First-principles data

formula; symmetry; case; method; remark; atomic volume [Å³ per atom]; lab value
monoclinic TiSSe; No. 9; -; r2SCAN; -; 27.5; -
CoPtNiSi3; Pmm2; -; r2SCAN; -; 13.5; -
tetragonal AgCa2GaTe4; No. 121; -; N12; -; 36.4; -
SrCa3MgIn3; R-3m; R-3m order with 50% unlike pairs; SevenNet-0 (machine-learned potential); -; 30.4; -
rhombohedral Na2MgHgF6; No. 146; -; SevenNet-0 (machine-learned potential); -; 14.2; -
tetragonal Ba4Al; No. 87; -; PET-OMAD-S (machine-learned potential); -; 47.8; -
rock-salt TaC; Fm-3m; -3.6% biaxial strain in the (111) plane; PBEsol; -; 10.4; unstrained TaC (Fm-3m): volume 11.04 Å³/atom (diffraction)
tetragonal Al3Mo2Cu; No. 123; (001) biaxial strain, ε = +2%; PBEsol+SOC; -; 15.0; -
ZrSnS4; P-4m2; -1% uniaxial strain along [001]; HSE06; -; 23.6; -
CuAgCdSiSe2Te2; Ama2; -; PET-OMat-S+D3(BJ) (machine-learned potential); -; 26.2; -
trigonal MoPt3Si5; No. 156; -; PBEsol; -; 16.1; -
Nb3Si2; P4/mbm; -; MACE-MPA-0 (machine-learned potential); -; 15.7; -
cubic TaCu2; No. 227; -; r2SCAN; -; 13.5; -
InGaAl5P7; R3m; -; revPBE0; -; 21.4; -
stannite Cu2ZnSnS4; -; -; PET-OMat-S (machine-learned potential); -; 20.3; Cu2ZnSnS4 (I-4): volume 20.02 Å³/atom (293 K, diffraction)
InGaS3; Cmc21; -; SevenNet-l3i5+D3(BJ) (machine-learned potential); -; 22.2; -
rutile SnO2; No. 136; (100) biaxial strain, ε = +1.5%; PBEsol; -; 12.3; unstrained SnO2 (P42/mnm): volume 11.91 Å³/atom (diffraction)
hexagonal HfCo6Ge6; No. 191; (10-10) biaxial strain, ε = +0.8%; PET-MAD-S 1.6 (machine-learned potential); -; 12.9; -
trigonal NbMo3Se7Te; No. 156; (0001) biaxial strain, ε = +2%; rev-vdW-DF2; -; 22.0; -
orthorhombic Fe3CoPtNi7; No. 47; -; MACE-MPA-0 (machine-learned potential); -; 11.7; -
trigonal Li2Ti7Nb6O30; No. 143; uniaxially strained by -4.5% along [1-100]; PBEsol; doubtful: the cell isn't fully relaxed; 11.5; -
hexagonal ScGaO3; No. 194; -; r2SCAN; -; 11.7; -
CsLaCdTe3; Cmcm; -; r2SCAN; -; 41.0; volume 39.28 Å³/atom (293 K, diffraction)
kesterite Cu2CdSnSe4; I-4; -; PBEsol; -; 24.1; Cu2CdSnSe4 (I-42m): volume 24.26 Å³/atom (diffraction)